DFT results

* Sr2CaAg (Pnma): r²SCAN enthalpy of formation -0.15 eV atom⁻¹
* MgZrO₃ (magnesium zirconate) (R32): r²SCAN+rVV10 theoretical density 4.70 g/cm3, energy above the lowest-energy combination of other phases 95 meV per atom, E_coh 6.67 eV atom⁻¹
* Ti3NbC2 (R-3m), interstitial Cl: r²SCAN single-atom chlorine binding energy in the host 1.51 eV, relaxation volume of one Cl interstitial 13.5 Å^3, change in total magnetic moment of the cell on adding one Cl atom 0.00 μ_B
* Li2ReBr6 (C2/m), scheme: MBD-FI, parts: layers: HSE06 without dispersion (on r²SCAN+rVV10's structures) HSE06 exfoliation energy without dispersion correction -1.9 meV Å⁻²
* TiHf₄N₄ (I4/m): r²SCAN (remark: the magnetic order is undecided) total magnetic moment per atom 0.04 μB per atom
* sinoite (disilicon dinitride oxide), As substitutional on Si: r²SCAN, against HSE06's band edges donor transition level below the conduction band minimum 2.99 eV, energy of the defect's acceptor level (E_VBM = 0) 3.62 eV, deepest defect energy level (above the VBM or below the CBM, whichever is closer) 2.99 eV
* Sn₇Cu₄S₁₆ (R3m): r²SCAN+rVV10 enthalpy of formation -0.48 eV atom⁻¹
* Al₈Mg₃Rb (P3m1): r²SCAN volume per atom 24.2 Å^3/atom
* Rh₈Li₄SbTe₃ (Pm3̄m): r²SCAN+rVV10 bulk modulus B 158 GPa
* TaZn₂N₃ (Cmc2₁): HSE calculated VBM–CBM gap 3.61 eV [experiment: TaZn2N3 (alloy, P63mc): band gap = 2.4 eV (film, UV-Vis absorption)]
* W₃₁Ca (Fm3̄m), NSP calculation: r²SCAN volume per atom 16.1 Å^3/atom
* Al₂Pd₃Y (P6₃/mmc): r²SCAN+rVV10 volume per atom 17.0 Å^3/atom